Formula  Space group  Case  Theory  Remark  Result  measured
TiNiCu  I4mm  +2% uniaxial strain along [110]  PET-OMat-S (machine-learned potential)  -  energy relative to the unstrained cell 3.786 meV/atom; uniaxial stress, positive in tension 4.718 GPa  -
Zn4SSe2Te  P3m1  -  PBE  -  volume 24.4 Å³ per atom  -
Y2ZnSe4  Fd-3m  -  r²SCAN  -  theoretical smallest direct gap 0.652 eV  -
MnPS3  C2/m  -  PET-OMat-S (machine-learned potential)  doubtful: it includes the strain energy of another functional's geometry  formation energy -0.40 eV per atom  -
Sc2YAlO6  P-6m2  -  SCAN  doubtful  hole mass (harmonic mean over directions) 2.951 m_e  -
TlAlO2  Fd-3m  -  vdW-DF-cx  -  theoretical band gap 2.13 eV  -
MgHgZnTe3  P3m1  -  PBE+D3  -  theoretical band gap 0.65 eV  -
α-Sr2CrO4  -  at 6 GPa  PBEsol  -  density of states within about 0.2 eV of the Fermi level 0.343 states/eV per atom; spin polarisation near the Fermi level 86.74 %; largest spin moment on one atom 1.655 μB  -
YGaAlN3  P3m1  -  PBEsol  -  lowest optical phonon at the zone centre (negative if imaginary) 96.06 cm⁻¹; mean electronic relative permittivity 8.421  -
SrCuOS  Pmmm  -  r²SCAN  -  mean Fermi velocity 5.697 10⁵ m/s  -
Nb2TiRe  P2/m  -  PBE  -  density of states within about 0.2 eV of the Fermi level 1.021 states/eV per atom  -
WTiO4  Cmmm  +0.75% uniaxial strain along [001]  LDA  -  density of states at the Fermi level 0.559 states/eV per atom; energy relative to the unstrained cell 0.527 meV/atom; uniaxial stress, positive in tension 2.274 GPa  -
Ba2HfTe4  I4/mmm  -  PBEsol  doubtful  density of states within about 0.2 eV of the Fermi level 0.088 states/eV per atom  -
MgZn2O3  Cm  -  PBEsol  -  mean distance from the Mg site to its 4 nearest neighbours 1.968 Å  -
Sr2Co2O5  Cc  -  PBE+U  -  magnetic moment 0.00 μB per atom  -
TaAs  I4_1md  -0.8% biaxial strain in the (001) plane  PBEsol  -  strain normal to the (001) plane 0.870 %  -
In2AlGaP3As  Pmm2  at 3 GPa  HSE06@PBE  -  theoretical band gap 1.82 eV  -
NiSi  Pmmn  at 12 GPa  PBE  -  density of states within about 0.2 eV of the Fermi level 0.267 states/eV per atom; mean Fermi velocity 5.949 10⁵ m/s  -
IrCo2Al  P4/mmm  -  PET-OMat-S (machine-learned potential)  without LO-TO splitting  highest zone-center phonon 314 cm⁻¹  -
Hg2PCl  R3m  -  PBEsol  -  density of states within about 0.2 eV of the Fermi level 0.155 states/eV per atom; mean Fermi velocity 3.846 10⁵ m/s  -
PbCl2  P63mc  -  GW (G0W0@PBEsol)  -  theoretical smallest direct gap 4.416 eV  PbCl2 (Pnma): band gap 4.86 eV (probably a direct gap, at an unstated temperature, from optical spectra, on microcrystals embedded in NaCl)
ZrTaGe2  Pmm2  -  MS2  -  volume 17.7 Å³ per atom  -
SnZn3S4  Pm  -  rev-vdW-DF2  -  hole mass (harmonic mean over directions) 1.421 m_e  -
CdZnS2  P-4m2  on the lattice of CdZnSe2  Stillinger-Weber (force field)  without LO-TO splitting  highest zone-center phonon 396 cm⁻¹  -